Calculated properties

PBE+D3(BJ) run on 1T-HfS2 in P-3m1, -1.5% biaxial strain in the (0001) plane finished: ε_s = 31.2; vs experiment: unstrained HfS2 (CdI2 type, P-3m1): static permittivity 20.5 (in the basal plane, 298 K, infrared reflectance)
PBE run on tetragonal Ga₂PAs in No. 115, with the lattice vectors of In₂PAs (remark: without LO-TO splitting) finished: highest Γ-point phonon frequency = 246 1/cm
PBEsol run on orthorhombic Ga₄NP₂As in No. 38, P = 8 GPa finished: volume per atom = 17.0 Å³ per atom
r2SCAN run on tetragonal NbV₄Si₃ in No. 140 finished: volume per atom = 13.6 Å³ per atom
LDA run on monoclinic CoGe, +0.8% (001) biaxial strain finished: longest center-to-vertex distance in the Co coordination polyhedron = 2.659 Å, perpendicular strain ε_⊥ along the (001) normal = -0.505 %
PBE run on zinc-blende SiC finished: volume per atom = 10.5 Å³ per atom; vs experiment: volume 10.35 Å³/atom (diffraction)
PBE+D3(BJ) run on W3TaS8 in P-6m2 finished: crystal density = 7.719 g/cm^3, average distance from each atom to its closest neighbor = 2.421 Å, lattice parameter a = 3.191 Å, lattice parameter c = 24.13 Å, ⟨d_NN⟩ (Ta site, 6-fold coordination) = 2.442 Å
PBEsol run on spinel MgGa2O4 in Fd-3m, -2% biaxial strain in the (001) plane finished: lowest ω_opt(Γ) (< 0 if imaginary) = 127.2 1/cm, relative permittivity ε_r (electronic contribution, averaged over directions) = 3.655, isotropically averaged refractive index n(λ → ∞) = 1.912, optical anisotropy Δn (n_e − n_o) = 0.008; vs experiment: unstrained MgGa2O4 (spinel, Fd-3m): refractive index 2 (single crystal, at 300 nm, ellipsometry)
PBEsol run on orthorhombic RuCo₃Si₈ in No. 65, -2.25% (001) biaxial strain finished: lattice parameter a = 7.406 Å, unit-cell parameter b = 10.70 Å, lattice parameter c = 3.874 Å, crystal density = 5.438 g/cm^3, average distance from each atom to its closest neighbor = 2.282 Å, distance from ruthenium to the closest atom in its first coordination shell = 2.392 Å
PBE run on In3Al2As2Sb3 in Imm2 finished: E_form = -0.19 eV atom⁻¹
PBE run on GdLuBr₆, two-dimensional (2D) nanosheet finished: theoretical energy band gap = 2.31 eV
PBE run on trigonal NbWTa₂Se₈ in No. 156, P = 6 GPa (remark: doubtful) finished: density of states within about 0.4 eV of the Fermi energy = 0.516 states/eV per atom
PBE+U run on rhombohedral Eu₂Cd₆Zn₁₁ in No. 166 finished: lattice parameter a = 9.755 Å, lattice parameter c = 13.60 Å
SevenNet-l3i5 (machine-learned potential) run on CeAu4Si2 in Cmmm, +3% biaxial strain in the (100) plane finished: volume per atom = 19.3 Å³ per atom
PET-OMAD-S (machine-learned potential) run on tetragonal PdMg in No. 123 finished: elastic constant C44 = 65.43 GPa, Poisson's ratio ν_H in the Hill approximation = 0.331, longitudinal wave speed c_L in a polycrystal = 4.616 km s⁻¹, polycrystalline transverse sound velocity = 2.321 km s⁻¹, Debye temperature from elastic constants = 310.5 K
r2SCAN run on monoclinic AgCu₂Sn in No. 6, +3.6% strain applied along the [001] axis finished: longest center-to-vertex distance in the Cu coordination polyhedron = 3.403 Å, mean lateral strain ε_lat = -1.191 %
SevenNet-0 (machine-learned potential) run on TaNb2Ru3 in P4/mmm, -1.2% biaxial strain in the (100) plane finished: total energy per atom referenced to zero strain = 0.221 meV atom⁻¹, mean in-plane stress σ_∥ (positive = tensile) = -0.061 GPa
LDA run on orthorhombic TiTaGe₂ in No. 65, P = 5 GPa finished: density of states within about 0.2 eV of the Fermi energy = 0.544 states/eV per atom
PBE0 run on rhombohedral Bi2Se3 in R-3m, +1% biaxial strain in the (0001) plane finished: theoretical minimum direct band gap = 1.013 eV; vs experiment: unstrained Bi2Se3 (tetradymite, R-3m): band gap 0.27 eV (298 K)
PBE run on hexagonal MgLi₃ in No. 194 finished: volume per atom = 20.2 Å³ per atom
MACE-MPA-0 (machine-learned potential) run on monoclinic RuFe in No. 8, -1% (001) biaxial strain finished: volume per atom = 12.6 Å³ per atom
GW (G0W0 from PBE) run on wurtzite SiGe in P63mc, +1.2% biaxial strain in the (0001) plane finished: theoretical energy band gap = 0.68 eV; vs experiment: Si0.5Ge0.5 (alloy, amorphous): optical gap 1.45 eV (film, hydrogenated a-Si,Ge:H, about 50 at.% Ge, glow discharge, Tauc plot)
optB88-vdW run on cubic Pt₂BeAg in No. 225 (remark: doubtful) finished: density of states within about 0.2 eV of the Fermi energy = 0.174 states/eV per atom
vdW-DF-cx run on full-Heusler TiCo₂Sn finished: volume per atom = 13.7 Å³ per atom; vs experiment: volume 14.02 Å³/atom (diffraction)
PET-OMat-S+D3(BJ) (machine-learned potential) run on CdI2-type SnSe₂ (remark: without LO-TO splitting) finished: highest Γ-point phonon frequency = 246 1/cm
PW91 run on SnCuO2 in P4/nmm finished: density of states within about 0.2 eV of the Fermi energy = 0.377 states/eV per atom
SevenNet-l3i5 (machine-learned potential) run on monoclinic H₂CdGeO₄ in No. 6, -1% (001) biaxial strain finished: volume per atom = 9.3 Å³ per atom
PBEsol run on CdHgZnTe3 in P3m1 finished: lowest ω_opt(Γ) (< 0 if imaginary) = 23.08 1/cm
PBE run on tetragonal InAlSb₂ in No. 115, -0.75% (001) biaxial strain finished: total energy per atom referenced to zero strain = 0.760 meV atom⁻¹, mean in-plane stress σ_∥ (positive = tensile) = -0.500 GPa
PBE run on rhombohedral Zn₆AlBi in No. 166 finished: density of states within about 0.2 eV of the Fermi energy = 0.359 states/eV per atom
PBE run on orthorhombic Nd₃FeP₂ in No. 62 finished: volume per atom = 22.3 Å³ per atom
r2SCAN run on Pb4Nb2O9 in P-3m1 finished: lattice parameter a = 5.829 Å, lattice parameter c = 8.124 Å, crystal density = 8.049 g/cm^3, average distance from each atom to its closest neighbor = 2.118 Å, distance from niobium to the closest atom in its first coordination shell = 1.852 Å, longest center-to-vertex distance in the Nb coordination polyhedron = 1.852 Å